Simulation summary

| crystal | space group | case | theory | remark | result | observed |
|---|---|---|---|---|---|---|
| Zr2Hf3CN4 | No. 107 | P_C center, 1-in-5 replacement | r²SCAN | - | unit-cell edge length a 3.254 Å; lattice parameter c 23.02 Å; average bond length at the dopant site (6 nearest neighbors) 2.435 Å; relative change in volume per atom 1.766 % | - |
| Heusler SnPd2Ti | No. 225 | (1 1 0)-oriented surface, 9.0 Å thick layer | r²SCAN+D3(BJ) | - | calculated band gap 0.0 eV | - |
| cadmium mercury sulfide CdHgS2 | No. 160 | Al_Hg center, 1-in-7 replacement | r²SCAN | - | ΔE_sub -1.9 eV | - |
| SnCd2SiAs4 | No. 82 | Pb_Sn center, 1-in-4 replacement | r²SCAN | - | calculated maximum bandgap in the neighbourhood of the Fermi energy 0.380 eV; calculated energy gap between occupied and unoccupied states 0.380 eV | - |
| PbSnSTe | P21/m | (010) surface, 10.8 Å film | HSE | - | calculated smallest direct gap 1.162 eV | - |
| potassium sodium magnesium phosphide KNaMg2P2 | No. 99 | neutral K_Na center, relative to the pure elements, supercell of 24 atoms | PBEsol+D3(BJ) | doubtful: it includes the strain energy of another functional's geometry | defect formation energy -0.5 eV | - |
| V4SbSe8 | No. 216 | (0 0 1)-oriented surface, 5.1 Å thick layer | HSE | - | calculated band gap 0.0 eV | - |
| BaTeSe2 | P4mm | - | r²SCAN | - | electronic density of states near the Fermi level (within about 0.4 eV) 0.235 states/eV per atom | - |
| LiNbO3-type TaLiO3 | - | - | HSEsol | - | calculated maximum bandgap in the neighbourhood of the Fermi energy 5.353 eV; calculated energy gap between occupied and unoccupied states 5.353 eV | band gap 4.5 eV (UV absorption edge) |
| intermetallic Ag9Zn2Al | No. 123 | neutral Zn_Ag center (site 2 of 4), supercell of 24 atoms | vdW-DF3-opt2 | - | electronic density of states near the Fermi level (within about 0.4 eV) 0.314 states/eV per atom | - |
| cadmium mercury oxide Cd4HgO5 | No. 87 | - | N12 | doubtful: it includes the strain energy of another functional's geometry | formation energy from the elements -0.8 eV atom⁻¹ | - |
| HgCs2ClBr3 | No. 71 | - | PBEsol+D3(BJ) | - | average ε_∞ 3.592; n_avg (long-wavelength limit, mean over directions) 1.895 | - |